First-principles data

Calculations on HfTi<sub>3</sub>C<sub>3</sub>N [R3m] (biaxially strained by -1.5% in the (0001) plane) with PBEsol yield a volume of 10.1 Å³ per atom. Calculations on ordered Ga<sub>0.4</sub>Al<sub>0.6</sub>Sb [Cm] (biaxially strained by -4.5% in the (001) plane) with PBE yield a volume of 28.5 Å³ per atom. With PET-MAD-S 1.6+D3(BJ) (machine-learned potential), we obtain for ordered In<sub>0.5</sub>Ga<sub>0.5</sub>P<sub>0.5</sub>As<sub>0.5</sub> [Pmn2<sub>1</sub>] (biaxially strained by -1% in the (001) plane) a volume of 23.6 Å³ per atom. Calculations on ordered TlGaSe<sub>1.5</sub>Te<sub>0.5</sub> [R3m] with PBE+D3(BJ) yield a volume of 28.3 Å³ per atom. With PBE, we obtain for Ga<sub>2</sub>NAs [P3m1] a volume of 17.8 Å³ per atom. With SevenNet-0 (machine-learned potential), we obtain for ordered HgS<sub>0.5</sub>Se<sub>0.5</sub> [P3m1] a volume of 28.9 Å³ per atom. Calculations on Pd<sub>3</sub>Au<sub>5</sub> intermetallic [P4mm] with PET-OMat-S (machine-learned potential) yield a volume of 16.9 Å³ per atom. Calculations on ruthenium tetroxide (RuO<sub>4</sub>) [C2/c] (at 8 GPa) with rev-vdW-DF2 yield a volume of 11.8 Å³ per atom. Experiment gives LaPt5 (P6/mmm) a volume of 18.42 Å³/atom (diffraction). Calculations on LaPt5 [P6/mmm] with PBE yield a volume of 19.1 Å³ per atom. Calculations on ordered In<sub>0.4</sub>Ga<sub>0.6</sub>As<sub>0.6</sub>P<sub>0.4</sub> [R3m] with PET-OMat-S (machine-learned potential) yield a volume of 24.9 Å³ per atom. With PBEsol, we obtain for SnSi2O6 [C222] (+3% biaxial strain in the (001) plane) a volume of 16.6 Å³ per atom. Experimentally, GeO2 (P42/mnm) has a volume of 9.23 Å³/atom (diffraction). Calculations on germania (GeO<sub>2</sub>) [P6<sub>3</sub>/mmc] with r2SCAN yield a volume of 20.8 Å³ per atom.